Simulation summary

hexagonal gadolinium sesquioxide, (0001) face, film 11.9 angstroms in thickness | PBE | ionization energy 5.9 eV
Co2ZrSi2 (I4/mmm), (100) surface, 7.4 Å film | PET-OMat-S (machine-learned potential) | surface energy 2.4 J/m2
4H-strontium manganese trioxide (P6_3/mmc) | PBE (remark: not the ground state) | largest spin moment on one atom 2.675 μB; vs measured: SrMnO3 (Pm-3m): ordered moment = 2.6 μB (for Mn, 77 K, neutron diffraction)
thorium nitride (ThN), (001)-oriented film, ~13 Å thick, outermost Th replaced by Hf | LDA | density of states within about 0.2 eV of the Fermi level 0.432 states/eV per atom
dicesium oxide (Cs2O) (R-3m) | MACE-MPA-0 (machine-learned potential) | volume 41 Å³/atom; vs measured: volume = 33.10 Å³/atom (diffraction)
ScGaAl2O6 (R3) | r2SCAN+rVV10 (remark: doubtful) | hole mass (harmonic mean over directions) 4.375 m_e
zinc-blende ZnSe (F-43m), (110) surface, 7.9 Å film | LDA | ionization energy 5.8 eV; vs measured: ionisation energy = 6.82 eV ((110) face, photothreshold)
Cd1 S1 Se1 Zn1 (P3m1), In at the Zn position (site 3 of 3), 1 out of 9 | HSE06 | theoretical widest gap near the Fermi level 0.856 eV | theoretical gap between filled and empty levels 0.000 eV; vs measured: Cd0.5Zn0.5S0.5Se0.5 (wurtzite, P63mc): band gap = 2.43 eV (film, 300 K, optical transmission)
titanium(IV) carbide (TiC), (001)-oriented film, ~9 Å thick, outermost Ti replaced by Hf | r2SCAN | density of states within about 0.2 eV of the Fermi level 0.169 states/eV per atom
platinum (Pt), neutral interstitial H atom, 27-atom host supercell, chemical potentials taken from the elemental phases | optB86b-vdW (remark: doubtful: it includes the strain energy of another functional's geometry) | defect formation energy 0.7 eV
alpha-caesium chloride (Pm-3m), (110) face, film 14.4 angstroms in thickness | PBEsol | surface energy 0.2 J/m2
romarchite (tin(II) oxide), 2D sheet, 4 monolayers | rSCAN | electron affinity 3.9 eV; vs measured: SnO (P4/nmm): electron affinity = 3.8 eV (printed film about 4 nm thick, UPS)
Cl6 Li1 Rb2 Rh1 (P-3m1), (10-10) face, film 6.0 angstroms in thickness | PBE0@PBE | electron affinity 2.6 eV
hafnium titanate (HfTiO4) (Pmc2_1) | r2SCAN | lattice constant a 3.861 Å | lattice constant b 9.329 Å | lattice constant c 6.136 Å
As3 In5 P2 (Imm2), neutral interstitial O atom, 30-atom host supercell, chemical potentials taken from the elemental phases | r2SCAN+rVV10 (remark: doubtful: it includes the strain energy of another functional's geometry) | defect formation energy -1.6 eV
β-tritin tetranitride (P6_3/m), (0001) face, film 6.9 angstroms in thickness | PBEsol | surface energy 1.4 J/m2